Simulation summary

Formula  Space group  Case  Functional  Remark  Result  expt.
Ga3Al2N2P3  Cm  neutral v(Ga) center (site 1 of 3), simulation box of 30 atoms  HISS  -  calculated widest gap near the Fermi level 0.795 eV; calculated gap between filled and empty levels 0.795 eV; net spin moment of the cell 1 μB; largest spin moment on one atom 0.435 μB  -
CdHg2SeTe2  Imm2  neutral Te(i) center, simulation box of 30 atoms  HSE06  -  calculated widest gap near the Fermi level 0.573 eV; calculated gap between filled and empty levels 0.573 eV  -
MgZn2O3  P3m1  Li(Zn) center (site 4 of 4), 1 out of 16  PBEsol  -  calculated widest gap near the Fermi level 1.395 eV; calculated gap between filled and empty levels 0.000 eV  MgZn2O3 (alloy, P63mc): band gap = 3.99 eV (film, optical transmission)
ScAgZrS4  Imma  neutral v(Zr) center, simulation box of 28 atoms  HSE06  -  calculated widest gap near the Fermi level 1.339 eV; calculated gap between filled and empty levels 0.000 eV  -
InGa6Sb7  P1  -  HSE06  -  calculated widest gap near the Fermi level 0.627 eV; calculated gap between filled and empty levels 0.627 eV  -
GaAlS3  R32  P substituting for S (site 1 of 2), 1 in 24  CAM-B3LYP  -  calculated widest gap near the Fermi level 3.962 eV; calculated gap between filled and empty levels 3.962 eV; net spin moment of the cell 1 μB; largest spin moment on one atom 0.317 μB  -
Fr3IrF6  Fm-3m  neutral Ir(i) center, simulation box of 30 atoms  RS-DDH  doubtful  calculated widest gap near the Fermi level 3.790 eV  -
InGa7N8  Pm  Mg substituting for Ga (site 2 of 7), 1 in 14  HSE06  -  calculated widest gap near the Fermi level 2.583 eV; calculated gap between filled and empty levels 0.000 eV  -
NbS2F2  P-1  neutral F vacancy (site 1 of 2), 30-atom cell  PBEsol0  doubtful  calculated widest gap near the Fermi level 2.203 eV  -
InGeO3  P-31m  Pb(Ge) center, 1 out of 6  PBEsol  -  calculated widest gap near the Fermi level 1.006 eV; calculated gap between filled and empty levels 1.006 eV  -
CsK4CuO2Se  P4/mmm  -  DD-r²SCANH  -  calculated widest gap near the Fermi level 4.003 eV; calculated gap between filled and empty levels 4.003 eV  -
HgO  C2/c  -  vdW-DF-C09  -  calculated widest gap near the Fermi level 1.187 eV; calculated gap between filled and empty levels 1.187 eV  HgO (Pnma): band gap = 1.9 eV (powder)
beta-TaNO  -  In(Ta) center, 1 out of 8  PBE0  doubtful: the moment doesn't fit the electron count, so bands are partly filled on this k-mesh  calculated widest gap near the Fermi level 1.480 eV; calculated gap between filled and empty levels 0.000 eV; net spin moment of the cell 1.75 μB; largest spin moment on one atom 0.433 μB  undoped TaNO (P21/c): band gap = 2.5 eV (approximate value)
SnPS3  -  Tl substituting for Sn in a sheet, 16.7% Tl  vdW-DF  -  calculated widest gap near the Fermi level 1.548 eV; calculated gap between filled and empty levels 0.000 eV  -
NaLa2NbO6  R3  -  optB88-vdW  -  calculated widest gap near the Fermi level 3.807 eV; calculated gap between filled and empty levels 3.807 eV  -
ordered Ba0.25Sr0.75O  Cmmm  -  LDA  -  calculated widest gap near the Fermi level 2.608 eV; calculated gap between filled and empty levels 2.608 eV  -
Ba3CaSe4  Cmmm  -  evGW0@r²SCAN  -  calculated widest gap near the Fermi level 3.141 eV; calculated gap between filled and empty levels 3.141 eV  -
spinel Ni2GeO4  -  Si(Ni) center, 1 out of 8  CAM-B3LYP  -  calculated widest gap near the Fermi level 4.584 eV; calculated gap between filled and empty levels 4.584 eV; net spin moment of the cell 14 μB; largest spin moment on one atom 1.733 μB  -
In4Ga3BP8  P2  Pb(Ga) center (site 2 of 3), 1 out of 6  r2SCAN  -  calculated widest gap near the Fermi level 0.664 eV; calculated gap between filled and empty levels 0.000 eV  -
BaCu2O2  I41/amd  Y(Ba) center, 1 out of 6  r²SCAN+rVV10  -  calculated widest gap near the Fermi level 1.284 eV; calculated gap between filled and empty levels 0.000 eV  -
Ba2MgAs2  Cmc21  -  r²SCAN+rVV10  -  calculated widest gap near the Fermi level 1.167 eV; calculated gap between filled and empty levels 1.167 eV  -
Ba2ZnWO6  Fm-3m  neutral Zn-on-Ba antisite, 30-atom cell  HSEsol  -  calculated widest gap near the Fermi level 3.803 eV; calculated gap between filled and empty levels 3.803 eV  -
ordered In0.375Ga0.25Al0.375N  Cmm2  Zn(Ga) center (site 2 of 2), 1 out of 4  EV93  -  calculated widest gap near the Fermi level 1.143 eV; calculated gap between filled and empty levels 0.000 eV  -
CsKZnSn  Amm2  -  HSE06  -  calculated widest gap near the Fermi level 0.691 eV; calculated gap between filled and empty levels 0.691 eV  -
Rb3RhH6  Fm-3m  -  r2SCAN  -  calculated widest gap near the Fermi level 3.414 eV; calculated gap between filled and empty levels 3.414 eV  -
SnGe3O8  P2/m  -  mBEEF  -  calculated widest gap near the Fermi level 1.944 eV; calculated gap between filled and empty levels 1.944 eV  -
InGaAl3P5  Cm  neutral Ga-on-Al antisite (site 1 of 3), 30-atom cell  GW (G₀W₀@PBEsol)  -  calculated widest gap near the Fermi level 1.631 eV; calculated gap between filled and empty levels 1.631 eV  -
Ga3As2Sb  P-4m2  neutral Ga(As) center (site 1 of 3), simulation box of 24 atoms  HSE06  -  calculated widest gap near the Fermi level 0.509 eV; calculated gap between filled and empty levels 0.000 eV  -
VOF2  P1  -  HSE06  -  calculated widest gap near the Fermi level 2.858 eV; calculated gap between filled and empty levels 2.858 eV; largest spin moment on one atom 1.567 μB  -
BePbZn6S8  Cm  neutral v(S) center (site 2 of 8), simulation box of 32 atoms  HSE06  -  calculated widest gap near the Fermi level 1.842 eV; calculated gap between filled and empty levels 1.842 eV  -
Si2N2O  Cmc21  Nb substituting for Si, 1 in 16  HISS  doubtful  calculated widest gap near the Fermi level 3.021 eV  -
Al2PN  Cm  -  PBEsol  -  calculated widest gap near the Fermi level 2.064 eV; calculated gap between filled and empty levels 2.064 eV  -